Compound	Space group	expt.	Functional	Remark	Result
tetragonal Ba₂SrSc₂O₆	I4/mmm, no. 139	-	r2SCAN shifted to the HSE06 gap	-	n(0) 1.94; optical dielectric constant 3.78; refractive index at 589 nm 1.98; optical anisotropy Δn in the long-wavelength limit 0.029; birefringence (λ = 589 nm) 0.032; Abbe value 35
triclinic Ca₂CrTa₂O₈	P1̄, no. 2	-	HSE06	-	calculated band gap 3.52 eV
monoclinic Ra₂CuCl₆	P2₁/c, no. 14	-	r2SCAN+U+rVV10	-	E_f -2.17 eV atom⁻¹
Na2HgMnI6	R3	-	r2SCAN+U+rVV10	-	net magnetic moment μ 0.00 μ_B/atom
monoclinic Ru₂Re(NH₃)₁₀Cl₁₀	C2/m, no. 12	-	r2SCAN+rVV10	-	DOS effective mass m_d* of the conduction band 14 m_0; CB effective density of states at 300 K 1.3e+21 cm^-3; spacing of the two lowest conduction bands in the spin channel of the CBM 0.00 eV; hole effective mass 26 m_0; valence-band density-of-states effective mass 8.6 m_0; effective density of states at the valence band edge at 300 K 6.3e+20 cm^-3
hexagonal KNaS₂	P6̄2m, no. 189	-	r2SCAN+rVV10	-	electron effective mass 0.55 m_0
tetragonal Ca₃LaIn₄	P4/mmm, no. 123	-	r²SCAN	-	intensity reflection coefficient at 450 nm 57 %; intensity reflection coefficient at 550 nm 61 %; intensity reflection coefficient at 633 nm 64 %; intensity reflection coefficient at 650 nm 64 %
hexagonal HfTiCAs	P6̄m2, no. 187	-	r²SCAN	-	electric field gradient V_zz at Hf 1.23 ×10²¹ V/m²; quadrupole asymmetry parameter for hafnium 0.00; magnitude of the Hf quadrupole coupling constant 99.9 MHz; highest NQR transition frequency for Hf 21.4 MHz; electric field gradient V_zz at Ti -1.00 ×10²¹ V/m²; quadrupole asymmetry parameter for titanium 0.00
trigonal LaMgAg₂In₂	P3̄m1, no. 164	-	r²SCAN	-	real part of the dielectric function at 633 nm 0.01; imaginary part of the dielectric constant at a wavelength of 633 nm 15
trigonal Nb₄Ga₂CN	P3̄m1, no. 164	-	r²SCAN	-	shortest Nb–C distance 2.17 Å; shortest Nb–N distance 2.21 Å; shortest Nb–Ga distance 2.81 Å
rhombohedral Ce₂Rh₃Be	R3̄m, no. 166	-	r²SCAN	-	saturation magnetic polarisation J_s 0.13 T; spin polarization of the density of states at the Fermi level 40 %
Tl3InSe2	C2/m	-	HSE06	-	calculated band gap 0.00 eV
KNiAsO4·H2O	Pmn21	-	HSE06	-	calculated band gap 5.13 eV
(CH3NH3)2AgRuCl6	P-1	-	HSE06	-	largest magnitude of the magnetisation integrated over one Ru-centred atomic sphere 0.76 μ_B
YIr2Al2	I4/mmm	-	r²SCAN	-	D(E_F) with spin-orbit interaction 0.48 per eV per atom; E_coh (SOC) 5.75 eV atom⁻¹
orthorhombic InSe₂	Cmcm, no. 63	-	r²SCAN	-	small-sphere absorption in water over the 400–700 nm range 8.8 μm²/μm³; small-sphere absorption in water over the 700–1350 nm range 4.7 μm²/μm³
tetragonal Ca₂In₅Ga	I4/mmm, no. 139	-	r²SCAN	-	bulk modulus 43 GPa
CaCuCrTe3	P21/m	-	r2SCAN+rVV10	-	shear elastic modulus 23.1 GPa; modulus of elasticity 59.6 GPa; Poisson ratio 0.29; crystallographic density D_x 5.96 g/cm^3; hydrostatic bulk modulus 45.6 GPa; universal anisotropy factor A_U 1.4
CaPd3Ga2	P6/mmm	-	r²SCAN	-	hyperbolic bandwidth 0.00 eV; mean imaginary dielectric constant ε₂ due to interband transitions at wavelengths of 800 to 2500 nm 34
SrPd6Ga12	R-3m	-	r²SCAN	-	intensity reflection coefficient at 450 nm 67 %; intensity reflection coefficient at 550 nm 63 %; intensity reflection coefficient at 633 nm 64 %; intensity reflection coefficient at 650 nm 64 %
monoclinic C₂₀S₂F₁₄	C2/m, no. 12	volume 11.92 Å³/atom (100 K, diffraction)	r2SCAN+rVV10	-	volume per atom 11.7 Å3/atom
hexagonal ScPtSn	P6̄2m, no. 189	-	r²SCAN	-	Sn 5p PDOS per atom integrated over occupied states 3.0; centroid of the occupied Sn 5p PDOS (E_F = 0) -3.64 eV
tetragonal WMo	P4/nmm, no. 129	-	r²SCAN	metallic, and in good metals electrons carry most of the heat	electronic thermal conductivity LσT at 300 K (Wiedemann–Franz) 120 W/mK; K/G 2.08; longitudinal speed of sound 5.76 km s⁻¹; v_t 3.12 km s⁻¹; mean sound velocity v_m 3.48 km s⁻¹; θ_Debye 413 K; minimum lattice contribution to the thermal conductivity 1.1 W/mK
monoclinic Sr₃In₂Ge₄	C2/m, no. 12	-	r²SCAN	-	CIELAB lightness 77; redness (a*) 0.00; CIELAB yellow-blue coordinate b* -2; CIE 1976 a,b chroma 2